Computed values

Sn2AgSeS3 (space group R-3m)
functional: r2SCAN+rVV10
cell volume per atom: 23.8 Å3/atom

Y3Pd2Zn4 (space group C2/m)
functional: r2SCAN meta-GGA
cell volume per atom: 19.8 Å3/atom

GaRh2Y2 (space group C2/c)
functional: r2SCAN meta-GGA
cell volume per atom: 20.0 Å3/atom

In2Na2SiS6 (space group Cc)
functional: r2SCAN meta-GGA
cell volume per atom: 25.3 Å3/atom
measured: volume = 24.43 Å³/atom (293 K, diffraction)

La8Zn2Ga (space group C2/m)
functional: r2SCAN meta-GGA
cell volume per atom: 31.3 Å3/atom

CrLiCs2O4 (space group Cc)
functional: r2SCAN+U
cell volume per atom: 18.7 Å3/atom

Sn4IrRh (space group P4/mmm)
functional: r2SCAN meta-GGA
cell volume per atom: 21.4 Å3/atom

In5Mg2 (space group P4/mbm)
functional: r2SCAN meta-GGA
cell volume per atom: 24.4 Å3/atom